DFT results

PET-OMat-S (machine-learned potential) run on Ti2V2C3 (C2/m) finished: volume = 10.9 Å³ per atom
HSE06 hybrid DFT run on ZrTiCo2Ge2 (Cm) finished: volume = 14.5 Å³ per atom
DFT (PBEsol) run on Cu2ZrF8 (I422) finished: volume = 12.9 Å³ per atom
r2SCAN meta-GGA run on Ta12OsRu3 (I4/mmm) finished: volume = 16.9 Å³ per atom
PET-OMat-S+D3(BJ) (machine-learned potential) run on HfSn2S4Se2 (C2/m) finished: volume = 23.5 Å³ per atom
r2SCAN meta-GGA run on ordered Sn0.4Ge0.6Se0.8Te0.2 (Cm) finished: volume = 26.6 Å³ per atom
DFT (PBEsol) run on AgZnPO4 (I-4) finished: volume = 14.0 Å³ per atom [experimental value: AgZnPO4 (P21/c): volume = 14.08 Å³/atom (296 K, diffraction)]
HSE06 hybrid DFT run on Sr8ZnAg (Cmmm) finished: volume = 46.0 Å³ per atom
r2SCAN+D3(BJ) run on ScBi2SbSe6 (Cm) finished: volume = 27.4 Å³ per atom
DFT (PBEsol) run on TaNb5 (F-43m) finished: volume = 18.1 Å³ per atom
r2SCAN meta-GGA run on Rh4Ni (Immm) finished: volume = 13.2 Å³ per atom
PET-OMat-S (machine-learned potential) run on UCu2As2 (P-3m1) finished: volume = 18.7 Å³ per atom
r2SCAN meta-GGA run on AlTa2W5 (Pm) finished: volume = 16.3 Å³ per atom
DFT (PBEsol) run on MoNi3 (P63/mmc) finished: volume = 11.5 Å³ per atom [experimental value: MoNi3 (Pmmn): volume = 11.90 Å³/atom (diffraction)]
rev-vdW-DF2 run on PtTa2Te6 (P-1) finished: volume = 27.1 Å³ per atom
HSE06 hybrid DFT run on SrScAgSSe2 (Cmcm) finished: volume = 23.0 Å³ per atom
MACE-MPA-0 (machine-learned potential) run on Lu2O3 (R-3c) finished: volume = 13.6 Å³ per atom [experimental value: Lu2O3 (I213): volume = 13.94 Å³/atom (diffraction)]
rVV10 run on NbSn2S6 (C2/m) finished: volume = 22.9 Å³ per atom
r2SCAN meta-GGA run on BiSbOS2 (Cmc21) finished: volume = 22.3 Å³ per atom
DFT (PBEsol) run on Ag3AsO4 (R3c) finished: volume = 14.2 Å³ per atom [experimental value: Ag3AsO4 (P-43n): volume = 14.31 Å³/atom (diffraction)]
MEAM (force field) run on Pd3Cu (P63/mmc) finished: volume = 13.8 Å³ per atom
DFT (PBEsol) run on ZnCdHg3S2Te3 (Pm) finished: volume = 29.3 Å³ per atom
MS-PBEl run on CaMgLa4Se3S3 (P2/m) finished: volume = 25.7 Å³ per atom
PET-MAD-S 1.6 (machine-learned potential) run on TlI3 (Pnma) finished: volume = 40.8 Å³ per atom
DFT (PBEsol) run on Fe5Sn (C2/m) finished: volume = 12.4 Å³ per atom
r2SCAN meta-GGA run on weberite Ca2Sb2O7 finished: volume = 12.8 Å³ per atom [experimental value: Ca2Sb2O7 (Fd-3m): volume = 12.27 Å³/atom (diffraction)]
r2SCAN meta-GGA run on Ti2RuB2 (P4/mbm) finished: volume = 10.9 Å³ per atom
r2SCAN meta-GGA run on ordered Cd0.4Zn0.6S (Cm) finished: volume = 21.7 Å³ per atom
MS-B86bl run on Ta3MoC4 (Pm-3m) finished: volume = 10.9 Å³ per atom
r2SCAN meta-GGA run on Ge5Si (P21) finished: volume = 20.4 Å³ per atom
SevenNet-0 (machine-learned potential) run on TiCo7Ni (Imm2) finished: volume = 11.1 Å³ per atom
DFT (PBEsol) run on Y2CS (P63/mmc) finished: volume = 18.6 Å³ per atom